DFT (PBEsol) predicts that Ti4Ru3Ag in Pmmm has an atomic volume of 14.7 A^3/atom.
vdW-DF3-opt1 gives monoclinic Rb2LaBiTe2S2 in P2/m, #10 an atomic volume of 34.3 A^3/atom.
DFT (PBEsol) predicts that SrInBi2 in C2/m has an atomic volume of 29.9 A^3/atom.
optB88-vdW predicts that CuAg in P-6m2 has an atomic volume of 15.1 A^3/atom.
r2SCAN+D4 predicts that monoclinic Cd2Hg4SeS5 in Cm, #8 has an atomic volume of 26.1 A^3/atom.
DFT (PBEsol) predicts that rhombohedral K2LiSb in R3m, #160 has an atomic volume of 33.0 A^3/atom.
DFT (PBEsol) gives TiIrCu2 in P4/mmm an atomic volume of 13.0 A^3/atom.
PET-OMAD-S (machine-learned potential) predicts that monoclinic Rb2YScSe4 in P2/m, #10 has an atomic volume of 28.2 A^3/atom.
HISS gives Mg2RuGa3 in R-3m an atomic volume of 16.3 A^3/atom.
hybrid DFT (HSE06) gives orthorhombic Ba2TiSnO6 in Amm2, #38 an atomic volume of 13.5 A^3/atom.
HISS gives orthorhombic HgZn3Se3Te in Pmm2, #25 an atomic volume of 25.6 A^3/atom.
When Nb3B4 (Immm) is measured, the volume is 10.97 Å³/atom (diffraction). r2SCAN-L gives Nb3B4 in Immm an atomic volume of 10.5 A^3/atom.
PET-OMat-S (machine-learned potential) predicts that SiGeO4 in Cc has an atomic volume of 16.2 A^3/atom.
Measurements on LaH2 (Fm-3m) find a volume of 15.09 Å³/atom (diffraction). hybrid DFT (HSE06) predicts that cubic LaH2 has an atomic volume of 15.0 A^3/atom.
r2SCAN+SOC predicts that tetragonal TiW2Ru5Al2 in P4/mmm, #123 has an atomic volume of 14.1 A^3/atom.
BEEF-vdW predicts that orthorhombic MoRuIrSi3 in Pmm2, #25 has an atomic volume of 16.1 A^3/atom.